According to LDA, theta-Ni2Si (space group P6_3/mmc, No. 194) has a cell volume per atom of 10.3 Å³ per atom. As measured, Ni2Si (P63/mmc) has a volume of 10.22 Å³/atom (diffraction).
At the PBE level, rhombohedral SnMnS3 (space group R3, No. 146) shows a magnetic moment of 0.60 μB/atom.
According to PBE, trigonal GaCu2ScO4 (space group P-3m1, No. 164) has a lowest Γ-point phonon frequency excluding acoustic modes (imaginary reported as negative) of 52.39 cm-1.
At the SevenNet-l3i5 (machine-learned potential) level, cubic Sc4ZnCdO8 (space group F-43m, No. 216) shows an arithmetic mean of the Voigt and Reuss shear moduli of 56.78 GPa, an E_Hill of 150.0 GPa, a C11 of 193.7 GPa, a C12 of 112.1 GPa, a C44 of 70.82 GPa and a Hill-averaged Poisson ratio of 0.321.
According to r2SCAN, CsCl-type DyMg has a N(E) within ~0.2 eV of EF of 2.881 states/eV per atom, an avg. Fermi velocity vF of 1.402 10⁵ m/s, a degree of spin polarisation around EF of -65.05 % and a maximum local spin moment of 4.568 Bohr magnetons. Measurements on it find an ordered moment of 6 μB (powder, for Dy, neutron diffraction).
At the LDA level, tetragonal Sn3MgO4 (space group P4mm, No. 99) shows a CBM effective mass of 0.50 mₑ.
At the PBEsol level, Cd3Zn3SSe5 (space group P3m1) shows a lowest Γ-point phonon frequency excluding acoustic modes (imaginary reported as negative) of 18.41 cm-1.
At the PBEsol level, TiCo2Ag (space group P4/mmm) shows a calculated density of 8.994 g/cc, a mean nearest-neighbor separation of 2.575 angstrom, a lattice constant a of 3.831 angstrom, a lattice constant c of 3.442 angstrom and a mean bond length between the Ag site and its 8 nearest neighbours of 2.575 angstrom.
At the PBE level, Heusler Co2FeGe (space group Fm-3m, No. 225) shows a magnetic moment of 1.37 μB/atom. In experiments on it, the saturation moment per atom is 1.385 μB (full-Heusler).
According to PET-OMAD-S (machine-learned potential), stannite SnCdCu2Se4 (space group I-42m, No. 121) ((001) plane strained biaxially by -1.6%) (remark: without LO-TO splitting) has a highest phonon wavenumber at q = 0 (without LO–TO splitting) of 225 cm-1.
According to PBE, NiCu2Zn (space group P4/mmm) (-1.5% uniaxial strain along [001]) has a strain averaged over the two transverse directions of 0.575 %.
At the PBEsol level, GaAlN2 (space group R3m) shows a B0 of 153 GPa.
According to PBE, Ti2Si (space group R-3m) has a cell volume per atom of 17.5 Å³ per atom.
At the TPSS level, cubic SnHfSrBaO6 (space group F-43m, No. 216) (remark: doubtful) shows a direction-averaged hole mass mh (harmonic mean) of 1.174 mₑ.
At the rev-vdW-DF2 level, hexagonal MoWSe2Te2 (space group P-6m2, No. 187) shows a formation energy per atom of -0.34 eV/atom.
At the PBEsol level, hexagonal SnCo2 (space group P6_3/mmc, No. 194) (at p = 10 GPa) shows a N(E) within ~0.2 eV of EF of 1.482 states/eV per atom, a degree of spin polarisation around EF of -48.32 % and a maximum local spin moment of 0.749 Bohr magnetons.
At the HSE06@PBE level, alpha-quartz SiO2 (space group P3_221, No. 154) shows a theoretical band-gap energy of 7.79 eV. Experiment gives SiO2 (P3221) an optical gap of 9.65 eV (low-loss EELS onset).
According to PBE, BaTiGa4 (space group P6/mmm) (remark: doubtful: it includes the strain energy of another functional's geometry) has a formation energy per atom of -0.29 eV/atom.
At the PBEsol level, orthorhombic Ta2Au2P3Cl3 (space group Amm2, No. 38) shows a cell volume per atom of 18.6 Å³ per atom.
At the LDA level, hexagonal Al3Ag (space group P-6m2, No. 187) shows a cell volume per atom of 15.9 Å³ per atom.
At the LDA level, MoAg (space group Cmmm) (+1.6% biaxial strain in the (001) plane) shows a theoretical band-gap energy of 0.00 eV.
According to PBE, orthorhombic MoTiSi2 (space group Pmc2_1, No. 26) has a lattice constant a of 3.905 angstrom, a unit-cell parameter b of 4.879 angstrom, a lattice constant c of 6.105 angstrom, a calculated density of 5.710 g/cc, a mean nearest-neighbor separation of 2.499 angstrom and a smallest first-neighbour distance of titanium of 2.528 angstrom.
At the PBEsol level, HfNiGe2 (space group Pmn21) shows a largest Hf–ligand distance in the first coordination shell of 3.132 angstrom.
At the PBE+U level, orthorhombic MnNaCsO3 (space group Cmcm, No. 63) shows a cell volume per atom of 15.8 Å³ per atom.